At the LDA level, La2SbTe [R-3m] shows a density of states within about 0.2 eV of the Fermi level of 0.454 states/eV per atom and a mean Fermi velocity of 5.942 10⁵ m/s. According to r²SCAN+D3(BJ), InGa3TeSe3 [Cm] has a volume of 27.5 Å³ per atom. According to GLLB-SC, PNO [Cc] has a calculated smallest direct gap of 8.912 eV. At the HSEsol level, AlCu [P6/mmm] (remark: doubtful: differences from other cells or methods may come from unequal k-meshes, smearings or other settings; without LO-TO splitting) shows a highest zone-center phonon of 354 cm⁻¹. Experimentally, unstrained Li2O (antifluorite, Fm-3m) has a highest zone-centre phonon of 520 cm⁻¹ (powder, Raman spectroscopy). According to PBEsol, Li2O [P42/mnm] (biaxially strained by +1% in the (001) plane) (remark: without LO-TO splitting) has a highest zone-center phonon of 684 cm⁻¹. According to r²SCAN+D3(BJ)-ATM, CaAl2Ga2O7 [P-1] (remark: doubtful: it includes the strain energy of another functional's geometry) has a formation energy of -2.83 eV per atom. As measured, CuSbS2 (Pnma) at ambient pressure has a thermal conductivity of 1.5 W/(m K) (300 K). At the PET-OMat-S (machine-learned potential) level, chalcostibite CuSbS2 (under 8 GPa) shows a mean lattice thermal conductivity at 300 K of 3.521 W/(m K) and a mean lattice thermal conductivity at 300 K with a single isotope of each element of 3.538 W/(m K). According to HSEsol, AgSn2 [Fm-3m] (biaxially strained by +1.6% in the (111) plane) (remark: doubtful) has an energy relative to the unstrained cell of 0.245 meV/atom.